r²SCAN+U gives Mg5CoO6 (C2/m) a cell volume per atom of 9.4 Å3/atom.
r2SCAN predicts that V4AlC3 MAX phase (P63/mmc) has a cell volume per atom of 10.4 Å3/atom.
r2SCAN predicts that AgVTeO6 (P-31c) has a cell volume per atom of 12.6 Å3/atom.
r2SCAN predicts that Nd2MgTiO6 (P21/c, monoclinic) has a cell volume per atom of 11.9 Å3/atom.
r²SCAN+rVV10 gives Zn(N3)2 (P21/c, monoclinic) a cell volume per atom of 13.3 Å3/atom.
r²SCAN+U predicts that CaNi3(CO3)4 (R32, rhombohedral) has a cell volume per atom of 10.0 Å3/atom.
r2SCAN gives AuOF (R-3, rhombohedral) a cell volume per atom of 17.8 Å3/atom.
r2SCAN gives Ba2Ag2ZnO2Se2 (Cmce, orthorhombic) a cell volume per atom of 20.6 Å3/atom.
r2SCAN gives olivine-type LiScGeO4 a cell volume per atom of 11.3 Å3/atom.
r2SCAN predicts that La2NCl3 (Ibam) has a cell volume per atom of 24.7 Å3/atom.
r2SCAN predicts that Ho2CuGe4O12 (P-1, triclinic) has a cell volume per atom of 13.1 Å3/atom. Experimentally, Ho2CuGe4O12 (P-1) has a volume of 13.06 Å³/atom (diffraction).
r2SCAN predicts that Cu2HgO4 (I41/amd, tetragonal) has a cell volume per atom of 12.4 Å3/atom.
r2SCAN predicts that Hf2S (P63/mmc) has a cell volume per atom of 19.4 Å3/atom.
r2SCAN gives UNCl (P4/nmm, tetragonal) a cell volume per atom of 18.1 Å3/atom. Measurements on it find a volume of 17.97 Å³/atom (diffraction).
r²SCAN+U predicts that SrLaVO4 (I4mm, tetragonal) has a cell volume per atom of 13.5 Å3/atom.
r2SCAN gives Cs2Mg(H2P2O7)2·2H2O (P-1, triclinic) a cell volume per atom of 12.6 Å3/atom. Measurements on Cs2Mg(H2P2O7)2·2H2O (P-1) find a volume of 12.67 Å³/atom (173 K, diffraction).
r²SCAN+U predicts that InCr(BF4)F2 (P1) has a cell volume per atom of 16.4 Å3/atom.
r2SCAN predicts that spinel CuAl5S8 has a cell volume per atom of 17.6 Å3/atom.
r²SCAN+U+rVV10 gives CaCr2F12 (P-1, triclinic) a cell volume per atom of 13.0 Å3/atom.
r²SCAN+U gives KMn(CO3)F (P-6c2) a cell volume per atom of 13.7 Å3/atom.
r²SCAN+U predicts that Ba2Cu2NiF12 (P-1) has a cell volume per atom of 13.2 Å3/atom.
r2SCAN predicts that La3AlCrS7 (P21, monoclinic) has a cell volume per atom of 23.0 Å3/atom.
r2SCAN gives Sn3(P2O7)2 (P21/c) a cell volume per atom of 14.5 Å3/atom.
r²SCAN+U gives CsBa2Cr2F11 (I4/mmm, tetragonal) a cell volume per atom of 17.2 Å3/atom. In the lab, it shows a volume of 17.24 Å³/atom (293 K, diffraction).
r2SCAN predicts that tetragonal YNbO4 (I41/a) has a cell volume per atom of 12.4 Å3/atom. In the lab, YNbO4 (C2/c) shows a volume of 12.36 Å³/atom (diffraction).
r2SCAN predicts that Ba3Ho2Cu2PtO10 (C2/m, monoclinic) has a cell volume per atom of 14.3 Å3/atom.
r2SCAN gives Li2BeCl4 (Pnma) a cell volume per atom of 18.8 Å3/atom.
r2SCAN predicts that RbNd2CuS4 (Cmcm, orthorhombic) has a cell volume per atom of 25.3 Å3/atom. As measured, it has a volume of 24.82 Å³/atom (diffraction).
r2SCAN gives SbP2O6F (C2/c, monoclinic) a cell volume per atom of 15.4 Å3/atom.
r2SCAN predicts that ZrTi2Ni2Pd2As4 (Pm) has a cell volume per atom of 16.1 Å3/atom.
r²SCAN+U gives VO2 (I4/m) a cell volume per atom of 12.0 Å3/atom. As measured, VO2 (P21/c) has a volume of 9.84 Å³/atom (diffraction).
r2SCAN gives Ca3C3Cl2 (Cmcm, orthorhombic) a cell volume per atom of 18.5 Å3/atom.